- wurtzite InAs (P63mc), -2% biaxial strain in the (0001) plane: GGA-PBEsol (remark: without LO-TO splitting) highest Γ-point phonon frequency 220 cm⁻¹ [expt.: InAs (P63mc): highest zone-centre phonon = 217.2 cm⁻¹ (nanostructure, 78 K, Raman scattering)]
- GaSb3Se2Te4 (Cm): PET-MAD-S 1.6 (machine-learned potential) (remark: without LO-TO splitting) highest Γ-point phonon frequency 216 cm⁻¹
- ordered Sn0.375Si0.625 (P3m1): GFN1-xTB (tight binding) (remark: without LO-TO splitting) highest Γ-point phonon frequency 492 cm⁻¹
- Na2MgC2O6 (R-3), at 7.5 gigapascals: r²SCAN (remark: without LO-TO splitting) highest Γ-point phonon frequency 1490 cm⁻¹
- Fe3Ga (Pm-3m), in the unit cell of Fe3Si: GGA-PBEsol (remark: without LO-TO splitting) highest Γ-point phonon frequency 341 cm⁻¹
- MoOs2Al (Fm-3m), in the unit cell of MoFe2Al: MACE-MPA-0 (machine-learned potential) (remark: without LO-TO splitting) highest Γ-point phonon frequency 388 cm⁻¹
- SnZrO3 (R3m), +0.5% isotropic strain within the (0001) plane: r²SCAN (remark: without LO-TO splitting) highest Γ-point phonon frequency 577 cm⁻¹
- Ti3Mo3Si4 (Amm2): PET-MAD-S 1.6 (machine-learned potential) (remark: without LO-TO splitting) highest Γ-point phonon frequency 492 cm⁻¹